Calculated properties

formula; space group; case; measured; functional; remark; calculated minimum direct energy gap [eV]
tetragonal K₂HgO₂; I4/mmm; +0.5% [110] uniaxial strain; -; PBE+SOC; -; 1.996
tetragonal ZnGa₆SiN₈; P-42m; shear strain of +1.2% between the [110] and [001] directions; -; HSE06@PBE; -; 3.116
cubic MgPb₂TeO₆; Fm-3m; (001)-plane biaxial strain: +1.5%, cell clamped out of plane; -; GGA-PBEsol; -; 2.374
wurtzite carborundum; -; wurtzite-type initial configuration; SiC (3C, F-43m): smallest direct gap 5.8 eV (X5v-X1c critical point transition, assigned with band calculation, reflectivity); WC; -; 3.868
SnSi4; R3m; +1.5% biaxial strain in the (0001) plane; -; GGA-PBEsol; doubtful: the gap is so narrow that the bands may be crossed or inverted; 0.122
cubic Ba₂ZrSnO₆; Fm-3m; -; BaZr0.5Sn0.5O3 (alloy, Pm-3m): band gap 4.2 eV (UV-vis diffuse reflectance at room temperature); HSE; -; 6.239
hexagonal cadmium(II) telluride; P6₃mc; +1% [1-100] uniaxial strain; CdTe (P63mc): band gap 1.47 eV (film, UV-Vis absorption); SCAN; -; 1.070
tetragonal ordered Zr₀.₅Hf₀.₅O₂; P-4m2; -; -; GGA-PBE; -; 4.454
SbNbC₂; -; 2D sheet; -; HSE06@PBE; -; 2.290
wurtzite beryllium monoxide; -; +3% [11-20] uniaxial strain; unstrained BeO (wurtzite, P63mc): band gap 10.5 eV (approximate value); GGA-PBEsol; -; 7.229
Mg4ZnCdO6; Pm; +1% biaxial strain in the (001) plane, other dimensions held; -; GGA-PBEsol; -; 2.328
trigonal B₂CS; P3m1; -; -; LAK; -; 4.461